{"compound": "PdSrP", "space_group": "P63/mmc", "method": "optB88-vdW", "remark": "without LO-TO splitting", "top optical phonon [cm-1]": 292}
{"compound": "In2Al2N2PAs", "space_group": "Pmm2", "method": "HSE06", "remark": "without LO-TO splitting", "top optical phonon [cm-1]": 571}
{"compound": "SnOs2Ti", "space_group": "Fm-3m", "method": "PBEsol", "remark": "without LO-TO splitting", "top optical phonon [cm-1]": 221}
{"compound": "SrHOBr", "space_group": "P63mc", "method": "LDA", "remark": "without LO-TO splitting", "top optical phonon [cm-1]": 3655}
{"compound": "CaF2-type FeSi2", "system": "+1.2% isotropic strain within the (001) plane", "method": "PBEsol", "remark": "without LO-TO splitting", "top optical phonon [cm-1]": 328}
{"compound": "Cu2CdSnS2Se2", "space_group": "Fmm2", "method": "PBEsol", "remark": "without LO-TO splitting", "top optical phonon [cm-1]": 307}
{"compound": "BaTeI", "space_group": "Immm", "method": "PBEsol", "remark": "without LO-TO splitting", "top optical phonon [cm-1]": 175}
{"compound": "AgNCO", "space_group": "Cmcm", "system": "biaxially strained by +2% in the (100) plane, cell otherwise fixed", "method": "MACE-MPA-0+D3(BJ) (machine-learned potential)", "remark": "without LO-TO splitting", "top optical phonon [cm-1]": 2021}
{"compound": "VGeO4", "space_group": "I-4", "system": "-3% uniaxial strain along [001], other dimensions held", "method": "PET-OMat-S (machine-learned potential)", "remark": "without LO-TO splitting", "top optical phonon [cm-1]": 872}
{"compound": "MnNb", "space_group": "Pm-3m", "method": "PBEsol", "remark": "without LO-TO splitting", "top optical phonon [cm-1]": 234}
{"compound": "SnCdO3", "space_group": "R3c", "method": "PET-OMat-S (machine-learned potential)", "remark": "without LO-TO splitting", "top optical phonon [cm-1]": 646}
{"compound": "ZnIrPt2", "space_group": "Cmmm", "method": "HSE06", "remark": "without LO-TO splitting", "top optical phonon [cm-1]": 205}
{"compound": "RhMo", "space_group": "P4/mmm", "method": "MACE-MPA-0 (machine-learned potential)", "remark": "without LO-TO splitting", "top optical phonon [cm-1]": 175}
{"compound": "In3NAs2", "space_group": "P3m1", "system": "+1% isotropic strain within the (10-10) plane", "method": "PET-MAD-S 1.6 (machine-learned potential)", "remark": "without LO-TO splitting", "top optical phonon [cm-1]": 499}
{"compound": "Sn2Cu2Ba", "space_group": "C2/m", "method": "PET-MAD-S 1.6 (machine-learned potential)", "remark": "without LO-TO splitting", "top optical phonon [cm-1]": 211}
{"compound": "EuPtAgGe2", "space_group": "I-4m2", "method": "SevenNet-0 (machine-learned potential)", "remark": "not the ground state; without LO-TO splitting", "top optical phonon [cm-1]": 199}
{"compound": "MoNi6Zn", "space_group": "P4/mmm", "system": "on the lattice of MoPd6Zn", "method": "HSE06", "remark": "without LO-TO splitting", "top optical phonon [cm-1]": 196}
{"compound": "MgY2ZrN4", "space_group": "I-42m", "system": "on the lattice of MgIn2ZrN4", "method": "PBEsol", "remark": "without LO-TO splitting", "top optical phonon [cm-1]": 714}
{"compound": "CaLu2Ru", "space_group": "P4/mmm", "method": "HSE06", "remark": "without LO-TO splitting", "top optical phonon [cm-1]": 170}
{"compound": "ordered Mg0.25Zn0.75Se", "space_group": "Pm", "method": "PBEsol+D3(BJ)", "remark": "without LO-TO splitting", "top optical phonon [cm-1]": 324}
{"compound": "AlAsS4", "space_group": "I-4", "method": "r2SCAN", "remark": "without LO-TO splitting", "top optical phonon [cm-1]": 453}
{"compound": "VTi2Si3", "space_group": "Amm2", "method": "HSE06", "remark": "without LO-TO splitting", "top optical phonon [cm-1]": 423}
{"compound": "cubic FeSrO3", "system": "-3% isotropic strain within the (110) plane", "method": "r2SCAN", "remark": "without LO-TO splitting", "top optical phonon [cm-1]": 630, "expt.": "unstrained FeSrO3 (cubic perovskite, Pm-3m): highest zone-centre phonon = 559 cm⁻¹ (300 K, far-infrared ellipsometry)"}
{"compound": "ZnCaBaAs2", "space_group": "Cmc21", "method": "PET-OMat-S (machine-learned potential)", "remark": "without LO-TO splitting", "top optical phonon [cm-1]": 234}